Calculations on NbCo2Ge (space group Fm-3m) with GGA-PBEsol yield an electronic DOS in a window of about ±0.2 eV centered on the Fermi energy of 1.186 states/eV per atom, a mean Fermi velocity ⟨vF⟩ of 1.680 10⁵ m/s, a spin polarization near the Fermi level of -63.67 % and a max. atomic spin moment ms of 0.771 μB. Calculations on PtCu5Al4 (space group P3m1) (-3.6% equibiaxial strain in (0001), other strain components zero) with BLYP yield an electronic DOS in a window of about ±0.2 eV centered on the Fermi energy of 0.282 states/eV per atom. With GGA-PBEsol, we obtain for AuPbSb (space group F-43m) (in the unit cell of AuSnSb) a B0 of 93 GPa. When SrTiO3 (Pm-3m) is measured, the volume is 11.91 Å³/atom (diffraction). With GGA-PBEsol, we obtain for SrTiO3 (space group I4/m) a V/N of 13.9 Å³/atom. Calculations on Mg2SiTe4 (space group I-42m) with WC (remark: doubtful: the differences between the cells may be largely numerical noise or rounding) yield a Voigt–Reuss–Hill shear modulus of 9.00 GPa, a VRH Young's modulus of 24.31 GPa, a c11 of 47.87 GPa, a c12 of 15.97 GPa, a c13 of 25.37 GPa and a c33 of 25.62 GPa. With r²SCAN, we obtain for Ti2Mn2Ir2GaAl (space group P-4m2) (in the unit cell of Ti2Mn2Co2GaAl) (remark: doubtful) a net magnetic moment μ of 0.66 μB/atom. Calculations on WPd2NiGe2 (space group P-4m2) with GGA-PBEsol yield an electronic DOS in a window of about ±0.2 eV centered on the Fermi energy of 1.025 states/eV per atom. Calculations on FeRh2Al4 (space group I4/mmm) with MACE-MPA-0 (machine-learned potential) yield a formation energy of -0.72 eV per atom. With GGA-PBEsol, we obtain for zircon-type LuVO4 (under biaxial strain of -1.5% in the (001) plane) a strain-induced change in total energy of 5.386 meV per atom and a half-trace of the in-plane stress tensor (compression negative) of -4.383 GPa. Calculations on C8H12Cl4N4O2V2 (space group P-1) (pressure: 1 GPa) with HSE06+D3 yield a net magnetic moment μ of 0.06 μB/atom. Calculations on ordered Zr0.25Ti0.75O2 (space group Pm) (ε = +2.4% along [010], all other strain components zero) with r²SCAN yield a directionally averaged hole effective mass (harmonic mean) of 1.522 m0, a strain-induced change in total energy of 6.277 meV per atom and a uniaxial stress σ (positive in tension) of 7.148 GPa. Calculations on orthorhombic Mo2C (under biaxial strain of +0.5% in the (100) plane) with GGA-PBEsol yield an electronic DOS in a window of about ±0.4 eV centered on the Fermi energy of 0.557 states/eV per atom, a strain-induced change in total energy of 0.783 meV per atom and a half-trace of the in-plane stress tensor (compression negative) of 2.317 GPa. With r²SCAN, we obtain for Pd8In (space group I4/mmm) an a-axis length of 8.397 Å, a lattice parameter c of 3.936 Å, a calculated density of 11.56 g/cm³ and an average nearest-neighbor distance of 2.778 Å. Calculations on LiZrRhSn (space group F-43m) with r²SCAN (remark: without LO-TO splitting) yield a top zone-centre optical mode of 387 cm-1. Calculations on Ag2BiGaSe4 (space group C2/m) with GGA-PBEsol yield an electronic DOS in a window of about ±0.2 eV centered on the Fermi energy of 0.210 states/eV per atom. Calculations on orthorhombic Cu3Ge with PET-MAD-S 1.6 (machine-learned potential) yield a V/N of 12.3 Å³/atom.